Relaxed structures from a DFT study of Ru on Mg's site in MgAl2O4 (Fd-3m)

They can include metastable forms and reference structures, such as a clean host or a free molecule. Learned potentials proposed many of the starting structures, and made any amorphous part.

A periodic cell (Al24Mg11O48Ru, atomic moments summing to 3.7 μB), relaxed in r2SCAN with forces of up to 0.35 eV/Å left:
84
Lattice="-8.0847 -4.0424 4.0424 -4.0424 4.0424 8.0847 -4.0424 8.0847 -4.0424" pbc="T T T"
Al -4.059 6.021 -2.007
O -5.978 6.147 -1.9
O -9.921 3.84 -0.19
O -4.164 6.148 -0.088
O -5.971 7.957 -0.093
Al -2.049 2.036 -0.011
Al -8.056 4.022 -0.012
Al -6.069 6.053 0.005
O -3.942 1.908 0.111
O -6.167 4.14 0.112
O -7.976 5.941 0.115
Mg -7.054 1.009 1.003
Ru -11.115 5.05 1.007
Mg -7.075 9.098 0.999
O -3.949 0.1 1.917
O -10.224 1.91 1.898
O -2.139 1.9 1.908
O -7.97 4.156 1.907
O -6.168 5.948 1.916
Al -2.055 -0.02 2.033
Al -4.047 2.016 2.023
Al -6.062 4.039 2.022
Al -8.057 6.077 2.03
O -8.2 -0.086 2.102
O -5.952 2.132 2.131
O -4.153 3.925 2.131
O -8.17 8 2.138
O -12.313 3.84 2.2
O -9.923 6.266 2.198
Mg -5.071 -1.026 3.048
Mg -9.109 3.044 3.013
Mg -5.05 7.071 3.029
O -8.266 -1.819 3.858
O -10.021 -0.085 3.922
O -4.152 2.131 3.929
O -5.948 3.938 3.929
O -8.176 6.18 3.946
Al -8.102 0.048 4.02
Al -6.061 2.034 4.039
Al -4.037 4.037 4.034
O -9.984 7.999 3.951
Al -8.08 8.086 4.042
O -7.974 1.936 4.148
Al -12.135 4.023 4.066
O -12.008 5.941 4.146
Al -10.093 6.076 4.064
O -6.17 8.182 4.149
O -6.181 0.125 4.158
O -10.215 4.155 4.152
O -7.964 9.996 4.158
Mg -7.073 5.044 5.05
Mg -11.123 9.097 5.047
Mg -11.12 1.009 5.068
O -7.965 0.124 5.941
O -3.924 4.157 5.942
O -6.169 1.938 5.954
O -12.01 4.14 5.955
O -10.206 5.948 5.954
O -7.974 8.182 5.951
Al -6.043 0.048 6.079
Al -8.083 2.034 6.062
Al -10.101 4.038 6.061
O -14.022 6.148 6.145
Al -12.117 6.053 6.054
Al -6.065 8.085 6.058
O -9.992 2.131 6.17
O -8.194 3.937 6.174
O -5.969 6.179 6.154
O -12.216 7.957 6.151
Mg -9.076 -1.027 7.051
Mg -5.036 3.051 7.087
Mg -9.094 7.071 7.072
O -8.194 2.131 7.97
O -9.992 3.925 7.969
O -12.209 6.147 7.958
Al -10.1 2.016 8.076
Al -8.089 4.038 8.085
Al -14.128 6.021 8.063
O -10.206 0.1 8.174
O -12.012 1.908 8.181
O -6.181 4.158 8.199
O -10.215 1.901 9.984
Al -10.09 -0.019 10.069
Al -12.134 2.035 10.074

A periodic cell (Al24Mg11O48Ru, charge +2), relaxed in r2SCAN with forces of up to 0.18 eV/Å left:
84
Lattice="-8.0847 -4.0424 4.0424 -4.0424 4.0424 8.0847 -4.0424 8.0847 -4.0424" pbc="T T T"
Al -4.033 5.989 -2.026
O -5.923 6.189 -1.929
O -10.02 3.951 -0.075
O -4.128 6.197 -0.14
O -5.924 7.986 -0.136
Al -2.082 2.009 0.002
Al -8.019 4.05 0.002
Al -6.044 6.071 -0.013
O -3.944 1.901 0.115
O -6.15 4.165 0.1
O -7.969 5.957 0.101
Mg -7.078 1.009 1.017
Ru -11.124 5.055 1.001
Mg -7.072 9.093 1.004
O -3.943 0.11 1.907
O -10.215 1.896 1.909
O -2.118 1.9 1.902
O -7.976 4.166 1.897
O -6.148 5.961 1.891
Al -2.08 0.001 2.012
Al -4.052 2.023 2.023
Al -6.043 4.042 2.018
Al -8.02 6.061 2.008
O -8.184 -0.14 2.15
O -5.959 2.138 2.127
O -4.142 3.928 2.117
O -12.199 3.952 2.104
O -10.023 6.144 2.095
O -8.216 7.95 2.115
Mg -5.056 -1.001 3.021
Mg -9.091 3.041 3.032
Mg -5.037 7.058 3.029
O -9.972 -0.14 3.938
O -4.15 2.13 3.929
O -5.946 3.947 3.923
O -8.221 6.154 3.903
O -10.009 7.95 3.907
O -8.167 -1.935 3.955
Al -8.08 0.07 4.042
Al -6.059 2.041 4.032
Al -4.041 4.036 4.023
Al -8.091 8.059 4.032
O -7.973 1.934 4.149
Al -12.121 4.05 4.104
O -10.226 4.166 4.148
Al -10.115 6.061 4.106
O -6.181 0.108 4.152
O -12.021 5.958 4.153
O -6.176 8.155 4.154
O -7.971 9.981 4.153
Mg -11.105 1.009 5.044
Mg -7.073 5.052 5.049
Mg -11.118 9.093 5.051
O -7.969 0.108 5.941
O -6.178 1.93 5.944
O -7.969 8.154 5.948
O -12.023 4.165 5.973
O -3.922 4.152 5.96
O -10.232 5.961 5.976
Al -6.07 0.065 6.052
Al -8.09 2.042 6.062
Al -10.104 4.042 6.079
Al -12.137 6.07 6.08
Al -6.054 8.056 6.068
O -9.995 2.137 6.163
O -8.2 3.947 6.177
O -5.926 6.149 6.195
O -14.052 6.189 6.2
O -12.259 7.986 6.199
Mg -9.101 -1.001 7.066
Mg -5.056 3.026 7.065
Mg -9.093 7.058 7.086
O -8.192 2.129 7.972
O -10.004 3.928 7.981
O -12.264 6.196 7.995
Al -10.099 2.022 8.07
Al -8.098 4.036 8.082
Al -14.15 5.991 8.09
O -10.214 0.11 8.178
O -12.007 1.902 8.178
O -6.161 4.153 8.2
Al -10.11 0.001 10.042
O -10.22 1.899 10.004
Al -12.12 2.01 10.039

A periodic cell (Al24Mg11O48Ru, charge +4, atomic moments summing to 1.8 μB), relaxed in r2SCAN with forces of up to 0.16 eV/Å left:
84
Lattice="-8.0847 -4.0424 4.0424 -4.0424 4.0424 8.0847 -4.0424 8.0847 -4.0424" pbc="T T T"
Al -4.028 5.909 -2.027
O -5.893 6.204 -1.946
O -4.102 6.223 -0.17
O -5.898 8 -0.16
Al -2.142 1.997 0.01
O -10.078 4.004 -0.016
Al -7.955 4.059 0
Al -6.022 6.081 -0.027
O -3.965 1.889 0.127
O -6.121 4.183 0.09
O -7.96 5.965 0.095
Mg -7.082 1.009 1.029
Ru -11.116 5.044 1.007
Mg -7.076 9.097 0.996
O -3.97 0.11 1.91
O -10.213 1.874 1.91
O -2.113 1.885 1.898
O -7.977 4.185 1.88
O -6.116 5.971 1.87
Al -2.145 -0.002 2.011
Al -4.07 2.023 2.028
O -12.14 4.005 2.047
Al -6.022 4.046 2.014
O -10.087 6.091 2.031
Al -7.952 6.066 1.998
O -5.971 2.15 2.126
O -4.133 3.923 2.102
O -8.238 7.93 2.1
O -8.169 -0.172 2.176
Mg -5.074 -0.997 3.021
Mg -9.093 3.058 3.029
Mg -5.021 7.042 3.029
O -4.153 2.132 3.927
O -5.938 3.969 3.91
O -8.25 6.133 3.873
O -10.023 7.929 3.885
O -8.098 -1.998 4.023
O -9.946 -0.172 3.953
Al -8.079 0.14 4.043
Al -6.06 2.072 4.026
Al -4.037 4.031 4.001
Al -8.097 8.031 4.025
O -7.974 1.969 4.149
O -10.242 4.186 4.146
O -6.19 0.119 4.161
Al -12.122 4.059 4.168
O -12.027 5.965 4.163
Al -10.124 6.066 4.173
O -6.177 8.106 4.161
O -7.965 9.959 4.158
Mg -11.094 1.009 5.04
Mg -7.073 5.047 5.05
Mg -11.126 9.097 5.047
O -7.961 0.118 5.932
O -6.183 1.969 5.939
O -7.961 8.105 5.945
Al -6.073 0.142 6.049
O -12.032 4.183 6.002
O -3.909 4.151 5.962
O -10.253 5.97 6.007
Al -8.097 2.072 6.063
Al -10.109 4.046 6.101
Al -12.15 6.08 6.101
Al -6.042 8.021 6.08
O -9.996 2.15 6.151
O -8.212 3.97 6.184
O -5.896 6.118 6.226
O -14.069 6.204 6.229
O -12.283 7.999 6.225
Mg -9.101 -0.997 7.049
Mg -5.053 3.033 7.07
Mg -9.093 7.042 7.103
O -8.195 2.132 7.969
O -10.02 3.923 7.99
O -12.293 6.223 8.021
Al -10.094 2.023 8.052
Al -8.121 4.031 8.085
Al -14.15 5.91 8.094
O -10.212 0.11 8.153
O -11.996 1.89 8.158
O -6.16 4.152 8.213
Al -10.112 -0.003 9.977
O -10.225 1.884 10.009
Al -12.112 1.997 9.98

A periodic cell (Al24Mg11O48Ru, charge -2, atomic moments summing to 1.9 μB), relaxed in r2SCAN with forces of up to 0.36 eV/Å left:
84
Lattice="-8.0847 -4.0424 4.0424 -4.0424 4.0424 8.0847 -4.0424 8.0847 -4.0424" pbc="T T T"
Al -4.027 6.092 -2.003
Al -6.128 8.031 -2
O -5.974 6.129 -1.868
O -9.967 3.886 -0.189
O -4.139 6.163 -0.085
O -5.974 7.966 -0.085
Al -2.087 1.89 -0.024
Al -8.122 4.065 -0.005
Al -6.065 6.064 0.008
O -4.002 1.873 0.104
O -6.189 4.156 0.11
O -7.969 5.972 0.131
Ru -11.235 5.75 0.887
Mg -7.087 9.143 0.977
Mg -7.106 0.969 1.051
O -2.226 1.833 1.898
O -7.978 4.187 1.92
O -6.162 5.961 1.915
O -4.082 0.06 1.972
O -10.166 1.883 1.957
Al -4.1 1.963 2.008
Al -6.076 4.041 1.996
Al -8.048 6.112 2.042
Al -10.06 -0.032 2.062
O -5.997 2.143 2.121
O -4.168 3.914 2.054
Al -10.008 8.261 2.115
O -8.134 -0.234 2.212
O -12.311 3.887 2.155
O -9.874 6.329 2.249
O -8.106 8.046 2.196
Mg -9.089 3.063 3.034
Mg -5.049 7.092 3.018
Mg -5.245 -1.103 3.131
O -8.55 -2.779 3.572
O -4.144 2.142 3.862
O -5.945 3.96 3.885
Al -3.979 4.002 3.93
O -9.909 -0.234 3.988
Al -12.128 4.065 4
O -8.153 6.211 3.97
O -9.926 8.046 4.016
Al -6.033 2.099 4.078
O -10.203 4.187 4.144
Al -10.081 6.112 4.075
Al -8.028 8.118 4.094
Al -7.947 -0.048 4.175
O -7.947 1.942 4.175
O -11.992 5.973 4.154
O -6.117 8.216 4.186
O -7.935 10.017 4.188
O -6.021 0.284 4.261
Mg -11.07 0.968 5.016
Mg -7.091 5.017 5.032
Mg -11.146 9.142 5.036
O -3.85 3.993 5.734
O -12.012 4.156 5.933
O -6.104 2.087 6.019
Al -10.126 4.041 6.046
O -10.208 5.961 5.961
Al -14.122 8.031 5.994
O -7.936 8.216 6.006
O -7.862 0.284 6.101
O -10.001 2.143 6.125
Al -8.044 2.099 6.09
O -13.99 6.129 6.148
Al -12.114 6.064 6.057
O -6.042 6.197 6.08
O -12.208 7.965 6.149
O -8.237 3.96 6.178
Mg -8.992 -1.103 6.877
Mg -9.104 7.092 7.074
Mg -4.921 3.282 7.202
O -10.151 0.06 8.04
Al -10.115 1.963 8.023
O -8.261 2.141 7.979
O -10.069 3.913 7.954
O -12.207 6.163 7.983
O -12.018 1.873 8.12
Al -8.193 4.002 8.143
Al -14.126 6.092 8.096
O -6.388 3.993 8.273
O -10.224 1.833 9.896
Al -12.146 1.89 10.035

A periodic cell (Al24Mg11O48Ru, charge -4), relaxed in r2SCAN with forces of up to 0.34 eV/Å left:
84
Lattice="-8.0847 -4.0424 4.0424 -4.0424 4.0424 8.0847 -4.0424 8.0847 -4.0424" pbc="T T T"
Al -4.042 6.075 -1.998
Al -6.145 8.022 -1.985
O -5.999 6.115 -1.875
O -4.174 6.163 -0.07
O -6.002 7.963 -0.054
Al -6.075 6.074 0.028
O -3.986 1.869 0.119
Al -2.023 1.969 0.104
Al -8.032 4.009 0.066
O -6.174 4.14 0.124
O -7.937 5.947 0.148
O -9.783 3.702 0.171
Ru -11.223 5.161 0.223
Mg -7.088 9.198 1.003
Mg -7.046 0.89 1.053
O -4.102 -0.017 1.935
O -6.165 5.969 1.928
O -10.196 1.829 1.988
O -2.342 1.77 2.026
Al -4.149 1.901 2.017
O -4.234 3.889 2.011
Al -6.073 4.043 2.032
O -7.925 4.174 1.977
Al -8.106 6.097 2.029
Al -10.081 -0.055 2.113
O -6.017 2.121 2.124
Al -10.039 8.191 2.066
O -8.154 -0.171 2.241
O -12.321 3.88 2.18
O -9.943 6.291 2.184
O -8.124 8.036 2.182
Mg -9.124 3.067 3.003
Mg -5.03 7.097 3.012
Mg -5.352 -1.258 3.158
O -4.182 2.104 3.849
Al -3.92 4.014 3.845
O -10.1 -0.053 3.931
O -5.925 3.967 3.889
Al -12.154 4.075 3.996
Al -10.127 6.115 3.997
O -8.158 6.197 3.967
O -9.972 8.037 3.998
Al -8.024 0.023 4.144
O -7.94 1.982 4.145
Al -6.024 2.087 4.077
O -10.228 4.21 4.11
O -12.05 5.999 4.133
Al -8.074 8.089 4.091
O -6.114 0.231 4.217
O -6.126 8.137 4.225
O -7.935 9.945 4.204
O -8.525 -1.56 4.788
Mg -11.224 9.125 5.042
Mg -11.119 1.018 5.102
Mg -6.985 5.085 5.053
O -3.797 3.955 5.604
O -12.025 4.177 5.902
O -10.229 5.996 5.911
O -6.04 2.088 5.981
O -9.954 2.246 6.026
Al -7.967 2.153 6.038
Al -10.094 4.1 6.008
O -7.974 8.165 5.983
O -7.832 0.347 6.065
O -8.181 4.028 6.133
Al -12.15 6.085 6.059
O -12.251 7.966 6.24
O -5.899 6.129 6.272
O -14.021 6.158 6.253
Al -14.223 8.171 6.389
Mg -8.973 -1.116 6.722
Mg -9.105 7.062 7.087
Mg -4.789 3.329 7.202
O -10.194 0.115 7.627
Al -10.07 1.93 7.872
O -8.161 2.183 7.874
O -10.014 3.941 7.882
O -12.135 6.06 7.98
O -12 1.912 8.113
Al -8.137 4.017 8.109
Al -14.091 5.98 8.169
O -6.281 4.096 8.256
O -10.015 1.814 9.637
Al -11.951 1.857 10.164

A periodic cell (Al24Mg11O48Ru, charge -3, atomic moments summing to 1 μB), relaxed in r2SCAN with forces of up to 0.33 eV/Å left:
84
Lattice="-8.0847 -4.0424 4.0424 -4.0424 4.0424 8.0847 -4.0424 8.0847 -4.0424" pbc="T T T"
Al -4.031 6.089 -2.004
Al -6.141 8.025 -1.986
O -5.982 6.118 -1.862
O -9.94 3.868 -0.196
O -4.147 6.152 -0.075
O -5.985 7.953 -0.074
Al -2.058 1.905 0.004
Al -8.116 4.058 -0.008
Al -6.073 6.057 0.012
O -4 1.874 0.115
O -6.188 4.149 0.11
O -7.969 5.964 0.128
Mg -7.104 9.144 0.971
Mg -7.096 0.976 1.059
O -2.252 1.82 1.921
O -7.973 4.177 1.92
O -6.168 5.96 1.918
O -4.115 0.055 1.996
O -10.17 1.887 1.953
Al -4.108 1.959 2.019
Al -6.071 4.047 2
Al -8.066 6.102 2.037
Al -10.058 -0.027 2.064
O -5.997 2.161 2.125
O -4.168 3.925 2.052
Al -10.03 8.221 2.093
O -8.149 -0.214 2.179
O -12.319 3.868 2.182
O -9.884 6.307 2.239
O -8.108 8.036 2.194
Mg -9.088 3.059 3.034
Mg -5.049 7.088 3.026
Mg -5.33 -1.126 3.192
O -8.584 -2.87 3.538
O -4.138 2.164 3.861
O -5.936 3.984 3.887
Al -3.954 4.009 3.923
O -9.943 -0.214 3.973
Al -12.132 4.058 4.006
O -8.156 6.205 3.967
O -9.929 8.036 4.015
Al -6.032 2.133 4.098
O -10.204 4.177 4.149
Al -10.086 6.102 4.057
Al -8.037 8.119 4.085
Al -7.905 -0.116 4.217
O -7.939 1.968 4.183
O -11.995 5.964 4.154
O -6.126 8.219 4.176
O -7.94 10.019 4.182
O -5.982 0.355 4.272
Ru -7.257 -2.322 4.866
Mg -11.063 0.975 5.026
Mg -7.084 5.03 5.039
Mg -11.152 9.144 5.019
O -3.818 3.979 5.719
O -12.013 4.149 5.934
O -6.094 2.122 6.029
O -10.205 5.959 5.955
Al -12.111 6.056 6.05
Al -14.108 8.025 5.981
O -7.946 8.219 5.996
O -7.85 0.355 6.141
Al -8.024 2.133 6.09
O -9.998 2.161 6.125
Al -10.123 4.047 6.052
O -13.985 6.118 6.141
O -6.044 6.213 6.078
O -12.196 7.953 6.138
O -8.236 3.984 6.186
Mg -8.93 -1.126 6.793
Mg -9.097 7.088 7.073
Mg -4.928 3.285 7.195
O -10.126 0.055 8.008
Al -10.104 1.959 8.014
O -8.262 2.164 7.984
O -10.071 3.924 7.955
O -12.197 6.152 7.975
O -12.008 1.874 8.123
Al -14.127 6.089 8.091
Al -8.2 4.009 8.169
O -6.403 3.98 8.305
O -10.201 1.82 9.87
Al -12.118 1.905 10.064

A periodic cell (Al24Mg11O48Ru, charge -1, atomic moments summing to 2.7 μB), relaxed in r2SCAN with forces of up to 0.36 eV/Å left:
84
Lattice="-8.0847 -4.0424 4.0424 -4.0424 4.0424 8.0847 -4.0424 8.0847 -4.0424" pbc="T T T"
Al -4.058 6.048 -2.009
Al -6.092 8.063 -2
O -5.991 6.138 -1.892
O -9.882 3.824 -0.229
O -4.172 6.137 -0.071
O -5.99 7.954 -0.074
Al -2.042 2.033 -0.014
Al -8.062 4.023 -0.016
Al -6.07 6.053 0.009
O -3.951 1.906 0.112
O -6.163 4.137 0.116
O -7.966 5.938 0.121
Mg -7.051 1.01 1.002
Ru -11.12 5.055 1.001
Mg -7.08 9.104 1.001
O -3.964 0.092 1.925
O -10.225 1.906 1.898
O -2.156 1.901 1.91
O -7.959 4.15 1.91
O -6.166 5.944 1.924
Al -4.049 2.009 2.025
Al -6.064 4.039 2.021
Al -8.067 6.075 2.036
Al -10.086 8.113 2.036
O -8.205 -0.075 2.087
O -5.951 2.131 2.132
O -4.155 3.924 2.132
O -8.161 8.01 2.144
O -12.349 3.826 2.238
O -9.888 6.284 2.235
Mg -9.13 3.059 2.993
Mg -5.056 7.078 3.03
Mg -5.092 -1.052 3.072
O -8.305 -1.798 3.819
O -10.034 -0.075 3.918
O -4.157 2.132 3.928
O -5.948 3.931 3.929
Al -8.102 0.03 4.02
Al -6.066 2.031 4.045
Al -4.032 4.035 4.032
O -8.159 6.188 3.964
O -9.978 8.009 3.961
Al -8.078 8.093 4.044
O -7.983 1.941 4.14
Al -12.139 4.023 4.058
Al -10.087 6.074 4.056
O -6.169 8.194 4.147
O -6.178 0.137 4.156
O -10.213 4.15 4.164
O -12.001 5.938 4.157
O -7.965 9.992 4.157
Mg -7.075 5.035 5.049
Mg -11.121 9.103 5.042
Mg -11.12 1.01 5.072
O -7.967 0.136 5.943
O -3.922 4.153 5.926
O -6.162 1.944 5.961
O -12.007 4.137 5.958
O -10.199 5.944 5.956
Al -14.123 8.063 6.029
O -7.976 8.195 5.954
Al -8.078 2.03 6.057
Al -10.102 4.039 6.059
O -14.014 6.139 6.132
Al -12.114 6.053 6.052
O -5.987 6.185 6.136
O -12.197 7.953 6.133
Al -6.067 8.093 6.056
O -9.99 2.131 6.172
O -8.194 3.931 6.176
Mg -9.051 -1.052 7.031
Mg -5.015 3.07 7.107
Mg -9.092 7.078 7.066
O -8.195 2.132 7.966
O -9.991 3.924 7.968
O -12.194 6.137 7.95
Al -10.098 2.009 8.073
Al -8.09 4.035 8.092
Al -14.131 6.047 8.065
O -10.198 0.092 8.158
O -12.011 1.905 8.173
O -6.197 4.153 8.202
O -10.214 1.901 9.967
Al -12.137 2.034 10.081

A periodic cell (Al24Mg11O48Ru, charge +1, atomic moments summing to 0.9 μB), relaxed in r2SCAN with forces of up to 0.22 eV/Å left:
84
Lattice="-8.0847 -4.0424 4.0424 -4.0424 4.0424 8.0847 -4.0424 8.0847 -4.0424" pbc="T T T"
Al -4.035 6.034 -2.036
O -5.941 6.18 -1.924
O -9.966 3.948 -0.079
O -4.132 6.202 -0.139
O -5.93 7.991 -0.131
Al -2.094 2.012 -0.026
Al -8.03 4.053 0.011
Al -6.04 6.074 -0.013
O -3.961 1.899 0.106
O -6.143 4.163 0.105
O -7.948 5.962 0.118
Mg -7.071 1.004 1.013
Ru -11.11 5.144 1.019
Mg -7.052 9.105 1.01
O -3.944 0.101 1.903
O -10.21 1.915 1.909
O -2.137 1.901 1.891
O -7.936 4.161 1.916
O -6.126 5.959 1.901
Al -2.061 -0.002 2
Al -4.051 2.011 2.02
Al -6.036 4.035 2.021
Al -7.992 6.072 2.039
O -8.192 -0.127 2.136
O -5.952 2.121 2.134
O -12.261 3.935 2.082
O -4.141 3.919 2.124
O -8.168 7.981 2.133
O -9.868 6.16 2.18
Mg -5.041 -1.019 3.025
Mg -9.083 3.044 3.023
Mg -5.034 7.079 3.035
O -8.299 -1.952 3.872
O -10.001 -0.118 3.927
O -4.149 2.115 3.93
O -5.943 3.923 3.93
O -8.161 6.181 3.95
O -9.983 7.968 3.926
Al -8.1 0.03 4.031
Al -6.06 2.016 4.037
Al -4.039 4.025 4.033
Al -8.065 8.083 4.041
Al -12.119 4.056 4.067
O -10.213 4.163 4.145
O -11.997 5.96 4.134
Al -10.069 6.067 4.096
O -7.958 9.999 4.149
O -6.183 0.07 4.162
O -7.973 1.909 4.151
O -6.156 8.192 4.153
Mg -11.124 1.011 5.04
Mg -11.112 9.092 5.047
Mg -7.071 5.027 5.051
O -7.957 0.067 5.938
O -6.172 1.91 5.95
O -3.929 4.147 5.95
O -7.969 8.191 5.949
O -12.016 4.166 5.956
O -10.215 5.954 5.968
Al -6.035 0.035 6.069
Al -8.088 2.014 6.061
Al -10.106 4.031 6.067
Al -12.119 6.075 6.07
Al -6.062 8.077 6.061
O -9.998 2.118 6.163
O -8.205 3.921 6.168
O -14.031 6.197 6.192
O -5.974 6.174 6.151
O -12.239 7.987 6.19
Mg -9.114 -1.014 7.068
Mg -5.051 3.036 7.077
Mg -9.089 7.075 7.069
O -8.203 2.113 7.968
O -10.008 3.916 7.972
O -12.232 6.189 7.984
Al -10.108 2.011 8.075
Al -8.103 4.026 8.076
Al -14.133 6.035 8.094
O -10.215 0.104 8.188
O -12.014 1.897 8.177
O -6.203 4.143 8.18
O -10.231 1.903 10.008
Al -12.152 2.01 10.048
Al -10.105 0.008 10.076

A periodic cell (Al24Mg11O48Ru, charge +1, atomic moments summing to 2.8 μB), relaxed in r2SCAN with forces of up to 0.21 eV/Å left:
84
Lattice="-8.0847 -4.0424 4.0424 -4.0424 4.0424 8.0847 -4.0424 8.0847 -4.0424" pbc="T T T"
Al -4.041 6.037 -2.014
O -5.937 6.186 -1.915
O -9.93 3.976 -0.171
O -4.137 6.189 -0.118
O -5.955 7.979 -0.096
Al -2.079 2.01 -0.022
Al -8.022 4.053 -0.012
Al -6.048 6.074 0.001
O -3.949 1.899 0.104
O -6.144 4.162 0.104
O -7.957 5.959 0.116
Mg -7.068 1.005 1.003
Ru -11.111 5.083 1.006
Mg -7.073 9.103 1.017
O -3.947 0.101 1.908
O -10.216 1.935 1.902
O -2.138 1.905 1.895
O -7.953 4.155 1.903
O -6.144 5.952 1.91
Al -2.07 0.003 2.03
Al -4.051 2.013 2.016
Al -6.046 4.033 2.019
Al -8.016 6.062 2.036
O -8.192 -0.121 2.128
O -5.954 2.121 2.127
O -4.147 3.919 2.12
O -8.191 7.97 2.132
O -12.288 3.976 2.189
O -9.915 6.129 2.204
Mg -5.052 -1.027 3.024
Mg -9.085 3.049 3.033
Mg -5.046 7.075 3.034
O -8.265 -1.963 3.85
O -9.989 -0.121 3.926
O -4.152 2.117 3.925
O -5.946 3.924 3.925
O -8.169 6.18 3.948
O -9.985 7.97 3.926
Al -8.092 0.039 4.024
Al -6.057 2.019 4.032
Al -4.038 4.027 4.025
Al -8.074 8.084 4.043
O -7.969 1.913 4.148
Al -12.13 4.053 4.095
Al -10.082 6.062 4.102
O -6.183 0.076 4.16
O -10.214 4.155 4.165
O -12.002 5.96 4.161
O -6.165 8.197 4.151
O -7.96 10.021 4.159
Mg -7.07 5.031 5.049
Mg -11.102 9.103 5.044
Mg -11.114 1.005 5.05
O -7.957 0.075 5.934
O -6.171 1.913 5.946
O -3.923 4.143 5.934
O -12.014 4.161 5.974
O -10.207 5.953 5.975
O -7.968 8.197 5.952
Al -6.047 0.039 6.071
Al -8.084 2.019 6.06
Al -10.099 4.033 6.071
Al -12.115 6.073 6.07
Al -6.061 8.081 6.058
O -9.989 2.122 6.164
O -8.193 3.924 6.172
O -14.031 6.187 6.181
O -5.967 6.175 6.151
O -12.215 7.978 6.163
Mg -9.093 -1.027 7.064
Mg -5.052 3.043 7.067
Mg -9.083 7.075 7.073
O -8.193 2.117 7.965
O -9.998 3.918 7.97
O -12.237 6.189 7.98
Al -10.102 2.012 8.067
Al -8.093 4.027 8.08
Al -14.133 6.036 8.078
O -10.21 0.1 8.17
O -12.014 1.899 8.167
O -6.184 4.144 8.196
Al -10.089 0.004 10.047
O -10.222 1.906 9.979
Al -12.139 2.009 10.038

A periodic cell (Al24Mg11O48Ru, charge +1, atomic moments summing to 4.7 μB), relaxed in r2SCAN with forces of up to 0.20 eV/Å left:
84
Lattice="-8.0847 -4.0424 4.0424 -4.0424 4.0424 8.0847 -4.0424 8.0847 -4.0424" pbc="T T T"
Al -4.046 6.01 -2.014
O -5.951 6.165 -1.911
O -9.95 3.889 -0.154
O -4.146 6.168 -0.11
O -5.951 7.97 -0.108
Al -2.068 2.026 -0.011
Al -8.028 4.031 -0.012
Al -6.055 6.061 -0.002
O -3.941 1.905 0.112
O -6.154 4.152 0.107
O -7.974 5.947 0.111
Mg -7.06 1.008 1.008
Ru -11.112 5.051 1.006
Mg -7.071 9.097 1.003
O -3.943 0.107 1.91
O -10.216 1.911 1.902
O -2.124 1.9 1.902
O -7.972 4.16 1.9
O -6.154 5.951 1.905
Al -2.069 -0.013 2.028
Al -4.045 2.021 2.023
Al -6.049 4.038 2.021
Al -8.028 6.072 2.026
O -8.192 -0.108 2.122
O -5.952 2.133 2.13
O -4.144 3.926 2.125
O -8.185 7.978 2.13
O -12.272 3.89 2.167
O -9.952 6.216 2.166
Mg -5.057 -1.013 3.031
Mg -9.093 3.039 3.025
Mg -5.041 7.066 3.027
O -8.229 -1.87 3.888
O -9.996 -0.108 3.925
O -4.148 2.13 3.929
O -5.944 3.938 3.926
O -8.186 6.172 3.931
O -9.987 7.978 3.933
Al -8.089 0.055 4.029
Al -6.056 2.032 4.036
Al -4.036 4.036 4.029
Al -8.077 8.079 4.04
O -7.969 1.93 4.148
Al -12.13 4.031 4.09
O -10.218 4.16 4.146
O -12.007 5.947 4.144
Al -10.092 6.072 4.09
O -6.166 8.176 4.148
O -6.175 0.111 4.155
O -7.962 9.996 4.155
Mg -11.114 9.097 5.046
Mg -11.11 1.008 5.057
Mg -7.068 5.044 5.05
O -7.963 0.111 5.942
O -6.168 1.93 5.95
O -12.01 4.151 5.964
O -3.917 4.155 5.952
O -10.212 5.952 5.964
O -7.969 8.176 5.951
Al -6.05 0.056 6.068
Al -8.082 2.032 6.062
Al -10.097 4.038 6.068
Al -12.119 6.06 6.062
Al -6.058 8.078 6.059
O -9.988 2.133 6.166
O -8.192 3.937 6.174
O -14.028 6.165 6.166
O -5.949 6.17 6.168
O -12.226 7.97 6.167
Mg -9.087 -1.014 7.061
Mg -5.045 3.039 7.074
Mg -9.09 7.067 7.076
O -8.189 2.13 7.97
O -9.993 3.926 7.973
O -12.227 6.167 7.972
Al -10.095 2.02 8.073
Al -8.089 4.036 8.081
Al -14.131 6.01 8.072
O -10.207 0.106 8.175
O -12.006 1.905 8.176
O -6.167 4.155 8.201
Al -10.09 -0.013 10.048
O -10.215 1.9 9.994
Al -12.128 2.026 10.05
